DFT results

Calculations on Be$_2$GeSiN$_4$ (space group I$\bar{4}$) with r2SCAN+rVV10 yield a net magnetization of 0.00 μ_B/atom.
Calculations on zinc-blende MgSe with HSE06 yield a calculated direct gap E$_g$^dir of 3.60 eV, a calculated E$_{gap}$ with SO coupling of 3.46 eV, a density ρ of 3.24 g cm⁻³ and an energy relative to competing phases of 6 meV atom⁻¹. Experimentally, MgSe (F-43m) has a band gap of 4.05 eV (zinc blende, 300 K) and a band gap of 4.0 eV (zincblende). Experimentally, MgSe (phase not stated) has a density of 4.21 g/cm³.
With r2SCAN, we obtain for AgAu$_2$Ge$_2$Si$_3$P$_6$ (space group I$\bar{4}$2m) a shear modulus of elasticity of 47 GPa and an elastic modulus (E) of 119 GPa.
With r2SCAN, we obtain for ScBO3 (space group P21/c) a B$_0$ of 184 GPa. In the lab, ScBO3 (R-3c) shows a bulk modulus of 166 GPa (synchrotron powder XRD in a diamond anvil cell at room temperature).
Calculations on PtSnSe (space group Pbca) with r2SCAN+rVV10 yield a B$_0$ of 116 GPa.
With DD-RSH-CAM, we obtain for 6H-SiC a calculated energy band gap of 3.14 eV. When SiC (P63mc) is measured, the band gap is 3.0 eV (6H, 298 K).
With a photodiode's simulation (drift-diffusion, with HSE06's gap and carriers and r2SCAN's spectrum), we obtain for HgGa$_2$SiAs$_4$ (space group I$\bar{4}$2m) (wavelength: 940, thickness: 600, diameter: 5, bias: 1.2, gap: HSE06, bands: hse06) a photodetector bandwidth of 70.36 GHz, a photodiode quantum efficiency (QE) at 940 nm of 79 %, a bandwidth-efficiency product of 55.49 GHz and a saturation photocurrent density of 27888.4 A/cm².
Calculations on BaMg(O2)2 (space group P4/mmm) with the Bethe-Salpeter equation for an X-ray absorption spectrum (on r2SCAN's bands) yield an O K-edge XANES first-peak cross section (BSE) of 5.18 Mb.
Calculations on MnAl$_3$Sb$_3$Se (space group Pmm2) (wavelength: 248) with HSE06 with independent particles, at long wavelengths yield a long-wavelength refractive index (HSE06-IPA) of 2.89 and a long-wavelength birefringence in the independent-particle approximation with HSE06 bands of 0.017.
With HSE06 with spin-orbit coupling, we obtain for alpha-CF$_4$ a valley splitting Δ$_v$ of the valence band edge at the HSE06 level of 0.000 meV, a Rashba contribution to the spin texture at the conduction band edge (HSE06) of 0.00 % and a proportion of Rashba-type spin texture at the VB edge calculated with HSE06 of 0.00 %.
With r2SCAN, we obtain for Na3SrO (space group P4/nmm) a calculated energy band gap of 0.00 eV.
With r2SCAN, we obtain for the (10$\bar{1}$6) Sc$_4$TiTaMo$_4$C$_{10}$ surface (space group P$\bar{3}$m1) a work function φ of 4.30 eV.
With r2SCAN, we obtain for Mn$_4$Fe$_3$Co$_8$Ge (space group Pm$\bar{3}$m) a formation energy per atom of -0.21 eV atom⁻¹.
With r2SCAN, for the best-conducting or the mean polarisation, we obtain for Ca$_5$Sm$_2$Rh (space group R$\bar{3}$m) a lowest plasmon energy ħω_p (highest-conductivity or averaged polarization) of 9.62 eV.
Calculations on AlSiCN (space group Pmn2$_1$) with r2SCAN yield a density ρ of 3.24 g cm⁻³, an energy relative to competing phases of 54 meV atom⁻¹ and an E$_{coh}$ per atom of 6.08 eV atom⁻¹.
Calculations on NaCoPtO4 (space group Pnma) with r2SCAN yield a net magnetization of 0.00 μ_B/atom.
With r2SCAN, we obtain for hexagonal tungsten bronze-type AlF$_3$ a volume of 12.2 A^3/atom. Experimentally, AlF3 (Cmcm) has a volume of 12.36 Å³/atom (diffraction).
Calculations on NbMoO$_4$ (space group I4$_1$md) with r2SCAN+U yield a formation energy per atom of -2.59 eV atom⁻¹.
With perturbation theory (r2SCAN), we obtain for BaTa2Se4 (space group Pbcm) (temperature: 600, bands: hse06, carriers: holes, doping: 19) a high-frequency dielectric constant ε$_∞$ used in the AMSET calculation of 11.9.
Calculations on brannerite-type MgV$_2$O$_6$ (space group C2/m) with r2SCAN, of the electrons alone, at long wavelengths yield an optical anisotropy Δn of 0.381 and a RI of 2.162.
With r2SCAN+rVV10, we obtain for ScGeTe3 (space group R-3) a density ρ of 5.34 g cm⁻³, an energy relative to competing phases of -24 meV atom⁻¹ and an E$_{coh}$ per atom of 3.91 eV atom⁻¹.
With r2SCAN+rVV10, we obtain for Pt$_4$SnGe$_3$Te$_4$ (space group R3) a shear modulus of elasticity of 71 GPa and an elastic modulus (E) of 179 GPa.
Calculations on Li$_6$Pd$_5$As (space group C2/m) with r2SCAN yield a ρ$_{ph}$(300 K) along the best-conducting direction (r2SCAN) of 7.49 uOhm cm, a maximum-to-minimum directional resistivity ratio from the r²SCAN functional of 13.58, a phonon contribution to the resistivity at 77 K (Ziman formula, r2SCAN meta-GGA) of 2.33 uOhm cm, a r2SCAN relative temperature coefficient of the electron-phonon resistivity, d(ln ρ)/dT, at 300 K of 0.366 % per K, a r2SCAN Drude scattering time τ at 300 K of 25.8 fs and a ħω_p (r²SCAN) of 3.74 eV.
Calculations on Fe(IO$_3$)$_3$ (space group P6$_3$) with r2SCAN+U yield a shear modulus of elasticity of 18 GPa and an elastic modulus (E) of 47 GPa.